Computed values

formula & space group & system & measured & theory & remark & result \\
\hline
MoTa2GeSi5 & Cm, no. 8 & - & - & GGA-PBE & - & heat of formation -0.36 eV atom⁻¹ \\
SnPtS4 & P-3m1 & +2% biaxial strain in the (0001) plane & - & GW (G₀W₀@PBE) & - & computed min. direct gap 1.779 eV \\
VZr2HfN4 & P4mm, no. 99 & - & - & LAK & - & D(E) averaged from about 0.2 eV below to about 0.2 eV above EF 0.279 states/eV per atom; spin polarization P close to the Fermi level 17.87 %; largest atomic spin magnetic moment 2.161 Bohr magnetons \\
W2MoN3 & P-6m2 & -1% biaxial strain in the (0001) plane & - & GGA-PBEsol & - & lowest zone-centre optic mode frequency (negative when imaginary) 88.92 1/cm \\
Pt6GeSi2 & P-62m, no. 189 & uniaxial strain ∥ [11-20]: -3%, transverse dimensions constant & - & GGA-PBE & - & D(E) averaged from about 0.2 eV below to about 0.2 eV above EF 0.204 states/eV per atom \\
CuCo & Pm-3m, no. 221 & - & - & MACE-MPA-0 (machine-learned potential) & - & elastic constant C11 139.7 GPa; elastic constant C12 167.8 GPa; elastic constant C44 140.4 GPa \\
Pd4GeTi & P-6m2, no. 187 & lattice fixed to that of Pd4GeSn & - & GGA-PBE & - & D(E) averaged from about 0.2 eV below to about 0.2 eV above EF 0.768 states/eV per atom \\
NbVNaO4 & C2, no. 5 & - & - & PBE+U & - & largest atomic spin magnetic moment 2.620 Bohr magnetons \\
TaW3Si8 & C2/m & - & - & PET-MAD-S 1.6 (machine-learned potential) & - & heat of formation -0.33 eV atom⁻¹ \\
Zn2CdO3 & Imm2, no. 44 & - & - & GGA-PBE & - & average volume per atom 13.8 Å^3/atom \\
rock-salt AgBr & - & - & volume = 24.07 Å³/atom (diffraction) & GGA-PBE & - & average volume per atom 24.9 Å^3/atom \\
Co12La2P7 & P-6, no. 174 & - & - & GGA-PBE & - & net magnetization 0.25 μB/atom \\
SnPb4S5 & Immm, no. 71 & [100], [001] shear strain component = +4.5% & - & r²SCAN & - & E(ε) − E(0) 10.19 meV/atom; shear stress 2.767 GPa \\
ordered Mg0.25Zn0.75O & Cm, no. 8 & (100) biaxial strain, ε = +1.2% & - & r²SCAN & - & E(ε) − E(0) 2.220 meV/atom; ⟨σ∥⟩ (tension positive) 2.476 GPa \\
Ni3MgO4 & Pm-3n & - & - & r²SCAN & - & heat of formation -1.48 eV atom⁻¹ \\
HfNbO4 & I41/a & - & - & LAK & doubtful: it includes the strain energy of another functional's geometry & energy per atom referenced to the P-4m2 structure -4.82 meV/atom \\
ordered In0.75Al0.25As & R3m, no. 160 & (0001) biaxial strain, ε = +0.75% & - & CHGNet 0.3.0+D3(BJ) (machine-learned potential) & - & E(ε) − E(0) 0.248 meV/atom; ⟨σ∥⟩ (tension positive) 0.188 GPa \\
Al3NiRu2 & Pmmm, no. 47 & +2.25% strain applied along the [100] axis & - & r2SCAN+rVV10 & - & average volume per atom 12.8 Å^3/atom \\
spinel Si3N4 & - & (001) biaxial strain, ε = +1.6% & - & PET-OMat-S (machine-learned potential) & - & E(ε) − E(0) 7.373 meV/atom; ⟨σ∥⟩ (tension positive) 8.459 GPa \\
SnZnSb2 & P-4m2, no. 115 & - & - & PET-OMat-S (machine-learned potential) & - & average volume per atom 32.8 Å^3/atom \\
GaBP2 & R3m, no. 160 & - & - & PET-MAD-S 1.6 (machine-learned potential) & - & incompressibility 114 GPa \\
NbCoBa4O8 & Cmmm, no. 65 & - & - & PBE+U & - & heat of formation -2.87 eV atom⁻¹ \\
ZnHg2S3 & C2, no. 5 & - & - & PET-OMat-S (machine-learned potential) & - & heat of formation -0.30 eV atom⁻¹ \\
MoMnBa2O6 & Fm-3m, no. 225 & (001) biaxial strain, ε = +1.5% & unstrained MoMnBa2O6 (cubic rock-salt-ordered double perovskite, Fm-3m): ordered moment = 4.04 μB (powder, for Mn, neutron diffraction) & RPBE & - & largest atomic spin magnetic moment 3.729 Bohr magnetons \\
KLaO2 & R-3m & on the lattice of KGdO2 & - & GGA-PBEsol & without LO-TO splitting & highest phonon wavenumber at q = 0 (without LO–TO splitting) 464 1/cm \\
B2 MgLi & - & - & - & PET-MAD-S 1.6 (machine-learned potential) & - & average volume per atom 20.2 Å^3/atom \\
InP & R-3m & - & InP (F-43m): bulk modulus = 72.5 GPa & GFN1-xTB (tight binding) & - & incompressibility 50 GPa \\
Ga2AlPAs2 & Cm & +2% biaxial strain in the (001) plane & - & GGA-PBE & - & directional harmonic mean hole mass ⟨1/mh*⟩⁻¹ 0.165 m0 \\
ordered NiGe0.25Si0.75 & R3, no. 146 & - & - & GGA-PBEsol & - & D(E) averaged from about 0.2 eV below to about 0.2 eV above EF 0.357 states/eV per atom \\
Ni2YSi2 & I4/mmm, no. 139 & +0.8% strain applied along the [100] axis & - & LDA & - & D(E) averaged from about 0.2 eV below to about 0.2 eV above EF 0.602 states/eV per atom \\
CoRu2 & P-3m1, no. 164 & - & - & RPBE & - & D(E) averaged from about 0.2 eV below to about 0.2 eV above EF 1.474 states/eV per atom; ⟨vF⟩ 3.740 10⁵ m/s; spin polarization P close to the Fermi level -6.07 %; largest atomic spin magnetic moment 1.376 Bohr magnetons \\
WHf4C5 & R-3m, no. 166 & +0.8% strain applied along the [0001] axis & - & GGA-PBE & - & D(E) averaged from about 0.2 eV below to about 0.2 eV above EF 0.194 states/eV per atom; E(ε) − E(0) 1.063 meV/atom; uniaxial tensile stress (negative in compression) 3.741 GPa \\